Computed values

According to DFT-r2SCAN, CeTl2P2S7 (space group P2_1/c) has a computed least direct gap of 0.97 eV.
According to HSE06+D3, PdCoO2 delafossite has a lattice constant a of 2.801 Å and a lattice constant c of 17.539 Å. When PdCoO2 (R-3m) is measured, a = 2.83, c = 17.745 Å (3R delafossite, powder X-ray diffraction).
At the rVV10 level, WCl4 (space group C2/m) shows a lattice constant a of 11.709 Å, a lattice constant b of 6.526 Å, a lattice constant c of 8.113 Å and a cell angle β of 131.43 degrees. Experimentally, it has a = 11.782, b = 6.475, c = 8.062 Å (single crystal, single-crystal X-ray diffraction, on the paper's own axes).
At the r²SCAN+rVV10 level, Na2B8O13 (space group P2_1/c) shows a lattice constant a of 8.279 Å, a lattice constant b of 17.653 Å, a lattice constant c of 6.453 Å and a cell angle β of 99.03 degrees.
At the vdW-DF3-opt2 level, xenotime YPO4 (space group I41/amd) (remark: without LO-TO splitting) shows a highest zone-center phonon frequency of 1025 cm-1. In experiments on YPO4 (I41/amd), the highest zone-centre phonon is 1058 cm⁻¹ (Raman).
At the RPBE level, monazite LaPO4 shows a bulk modulus of 86 GPa. Experimentally, it has a bulk modulus of 117 GPa (polycrystal).
According to optB88-vdW, pyrite-type RhSe2 (space group Pa-3) has a lattice constant a of 6.105 Å. In the lab, it shows a = 6.002 Å (pyrite, 66.7 at.% Se, X-ray powder diffraction).
At the r²SCAN+rVV10 level, normal spinel Al2MgO4 shows a highest phonon at Γ with LO-TO splitting of 860 cm⁻¹.
At the vdW-DF2 level, spinel Cr2ZnO4 shows a formation energy of -2.2 eV/atom. In the lab, it shows a formation enthalpy of -1548.1 kJ/mol (298 K).
According to r²SCAN+D4, AlNiY (space group P-62m) has a lattice constant a of 6.997 Å and a lattice constant c of 3.800 Å. When AlNiY (P-62m) is measured, a = 7.039 Å (single crystal, single-crystal X-ray diffraction).
At the PET-OMATPES (a learned potential that was trained on r²SCAN), at its own relaxed structure and not DFT's level, Ru2TiGe (space group Fm-3m) shows a formation energy of -0.8 eV/atom.
According to vdW-DF-cx, Hg2SO4 (space group P2/c) has a formation energy of -1.0 eV/atom. As measured, it has a formation enthalpy of -741.99 kJ/mol (298 K).
According to optB86b-vdW, fluorite-type LaH2 (space group Fm-3m) has a net magnetic moment of 0.0 μB/atom.
At the B3LYP level, C15 Laves phase Ir2Ce shows a net magnetic moment of 0.3 μB/atom.
According to PET-OMATPES (a learned potential that was trained on r²SCAN), at its own relaxed structure and not DFT's, c-BP has a formation energy of -0.5 eV/atom. In experiments on BP (F-43m), the formation enthalpy is -29 kcal/mol (cubic, 295 K, from violet phosphorus).
At the OFR2 level, Nb5Si3 (space group I4/mcm) shows a formation energy of -0.7 eV/atom. In the lab, it shows a formation enthalpy of -451.87 kJ/mol, or -0.58542 eV/atom (298 K).
According to vdW-DF3-opt2, calcite-type MnCO3 has an isotropic shear modulus of 45.8 GPa, an isotropic Young's modulus of 120 GPa, an isotropic Poisson's ratio of 0.312, an elastic constant C11 of 209 GPa, an elastic constant C12 of 88.3 GPa and an elastic constant C13 of 71.1 GPa. In experiments on it, the C11 is 224 GPa (Brillouin scattering), the C12 is 93 GPa (Brillouin scattering) and the C13 is 76 GPa (Brillouin scattering).
According to revPBE, L12 LuPt3 (space group Pm-3m) has a net magnetic moment of 0.0 μB/atom.
According to DFT-PBE, Cs (space group Fm-3m) has a lattice constant a of 7.775 Å.
At the AM05 level, orthorhombic CaSiN2 shows a computed band gap of 3.5 eV. Experimentally, it has an optical gap of 4.16 eV (orthorhombic, powder, diffuse reflection spectrum).
At the DFT-PBEsol level, Cs2HgSn3S8 (space group P212121) shows a formation energy of -0.6 eV/atom.
According to r²SCANh, LuNi2B2C (space group I4/mmm) has a volume of 10 Å³/atom.
According to DFT-PBE, C-type Sc2O3 has a formation energy of -3.6 eV/atom. Measurements on it find a formation enthalpy of -1909.9 kJ/mol (298 K).
At the vdW-DF3-opt2 level, Cd12Ge17B8O58 (space group P-4) shows a lattice constant a of 15.015 Å and a lattice constant c of 4.727 Å. Measurements on it find a = 14.928, c = 4.697 Å (293 K, diffraction).